Crystal & Space group & Theory & Remark & Heat of formation [eV per atom] & experimental value \\
\hline
MgHfZrAg & P4mm & optB88-vdW & doubtful: it includes the strain energy of another functional's geometry & -0.1 & - \\
K2SBr3Cl3 & Fmm2 & HSE06 & - & -0.9 & - \\
Mo5Ti2 & I4/mmm & HSE06 & - & -0.1 & - \\
Pb3CdS4 & Amm2 & rev-vdW-DF2 & - & -0.6 & - \\
TbMn4Au & F-43m & PET-OMat-S (machine-learned potential) & not the ground state & 0.1 & - \\
LiEuP & P63/mmc & SCAN+rVV10 & - & -1.2 & - \\
TaMo3Te8 & Imm2 & r²SCAN+rVV10 & - & -0.3 & - \\
W2CoPtNi2 & P4mm & WC & doubtful: it includes the strain energy of another functional's geometry & 0.0 & - \\
Mo2SnC & R3m & r²SCAN & - & 0.0 & - \\
Y4SiSe3 & I4/mmm & PET-OMat-S (machine-learned potential) & - & -1.6 & - \\
C10H10F6BrN2P & C2/m & rVV10 & - & -0.7 & - \\
CaMnO3 & Pm-3m & r²SCAN & not the ground state & -2.6 & CaMnO3 (Pnma): formation enthalpy = -1238 kJ/mol (powder) \\
C12H16NiO2Te8 & P-1 & r²SCAN+D3(BJ) & doubtful: it includes the strain energy of another functional's geometry & 0.1 & - \\
CuRuW & I4mm & PET-OMat-S (machine-learned potential) & - & 0.2 & - \\
Cu2CaSi2 & I4/mmm & PET-MAD-S 1.6 (machine-learned potential) & - & -0.4 & - \\
ZrHf3Se8 & R-3m & PBEsol & doubtful: it includes the strain energy of another functional's geometry & -1.3 & - \\